DFT results

HISS gives KTaN2 (I-42d, #122) a calculated smallest direct gap of 4.234 eV. Experimentally, KTaN2 (Pbca) has a band gap of 2.5 eV (powder, diffuse reflectance).
r²SCAN predicts that Sc2GaAlN4 (P4/mmm, #123) (at 4.5 GPa) has a lowest optical phonon at the zone centre (negative if imaginary) of 121.2 cm⁻¹.
GGA-PBEsol predicts that BaTiMnAs2O (Pmmm, #47) has a density of states within about 0.2 eV of the Fermi level of 0.565 states/eV per atom, a spin polarisation near the Fermi level of -1.80 %, a shear modulus (Hill average) of 43.42 GPa, a Young's modulus (Hill average) of 109.5 GPa, a largest spin moment on one atom of 2.814 μB and a Poisson's ratio (Hill average) of 0.261.
GGA-PBEsol gives La2TeSeH2 (P-6m2, #187) a hole mass (harmonic mean over directions) of 0.384 m_e, a shear modulus (Hill average) of 49.28 GPa, a Young's modulus (Hill average) of 120.6 GPa, an elastic constant C11 of 136.2 GPa and an elastic constant C12 of 44.49 GPa.
GGA-PBEsol predicts that Cd7Se3Te4 (R3m, #160) has a volume of 31.5 Å³ per atom.
SevenNet-0 (machine-learned potential) predicts that RhPdAg4 (Pmmm, #47) has a lowest optical phonon at the zone centre (negative if imaginary) of 35.15 cm⁻¹.
DFT-LDA predicts that CTGS (Ca3Ga3Si2TaO14) (remark: doubtful: it includes the strain energy of another functional's geometry) has a formation energy of -3.02 eV per atom.
r²SCAN gives ZnIr2Se4 (Fd-3m, #227) (remark: without LO-TO splitting) a highest zone-center phonon frequency of 250 cm⁻¹.
rSCAN gives Ta2WNb2C5 (P3m1) (remark: doubtful: it includes the strain energy of another functional's geometry) a formation energy of -0.28 eV per atom.
evGW@r²SCAN predicts that MgTe (P42/mnm) has a calculated smallest direct gap of 4.412 eV. As measured, MgTe (F-43m) has a band gap of 3.5 eV (quoted in the Experimental column of Table 1).
r²SCAN gives In3Al4P6As (R3m, #160) a volume of 23.0 Å³ per atom.
DFT-LDA predicts that ε-InSe has a calculated band gap of 0.16 eV. Experiment gives it a band gap of 1.31 eV (4 K, near-band-edge photoluminescence peak).
AM05 predicts that B19 TiAu (Pmma, #51) (+1.5% biaxial strain in the (001) plane) has a volume of 16.5 Å³ per atom. In experiments on unstrained TiAu (Pm-3m), the volume is 17.23 Å³/atom (diffraction).
GGA-PBEsol predicts that RbNiPF6 (P3, #143) (remark: without LO-TO splitting) has a highest zone-center phonon frequency of 792 cm⁻¹.
MACE-MPA-0+D3(BJ) (machine-learned potential) predicts that SbGaO3 (Pcca, #54) has a highest zone-centre vibration of the computed cell of 706.6 cm⁻¹.
PET-MAD-S 1.6 (machine-learned potential) gives CsScCdBr6 (P312) (remark: without LO-TO splitting) a highest zone-center phonon frequency of 255 cm⁻¹.
PET-MAD-S 1.6 (machine-learned potential) gives GaSe (Fm-3m, #225) (remark: without LO-TO splitting) a highest zone-center phonon frequency of 21 cm⁻¹. Experiment gives GaSe (ε, P-6m2) a highest zone-centre phonon of 308 cm⁻¹ (298 K, A1' mode, Raman).
r²SCAN gives CdZnSSe (R3m, #160) a calculated band gap of 1.10 eV. Experiment gives Cd0.5Zn0.5S0.5Se0.5 (wurtzite, P63mc) a band gap of 2.43 eV (film, 300 K, optical transmission).
GGA-PBEsol gives Fr5HBr4 (I4/m, #87) a volume of 46.5 Å³ per atom.
r²SCAN gives NaTaN2 (R-3m, #166) (at 10 GPa) a change in volume of -6.079 %.
HSE predicts that HfTaCN (Pmma, #51) has a calculated band gap of 0.00 eV.
SOGGA predicts that Zr3Zn2In (P4/mmm) has a density of states within about 0.4 eV of the Fermi level of 0.787 states/eV per atom.
DFT-LDA predicts that ZnSiSbAs (I2_12_12_1, #24) has an energy of mixing from ZnSiAs2 and ZnSiSb2 in the I-42d structure of 32.49 meV/atom.
r²SCAN gives Sr2PdPtO6 (P312, #149) a hole mass (harmonic mean over directions) of 2.538 m_e, a highest zone-centre vibration of the computed cell of 627.9 cm⁻¹ and an energy of mixing from SrPdO3 and SrPtO3 in the P6322 structure of -2.100 meV/atom.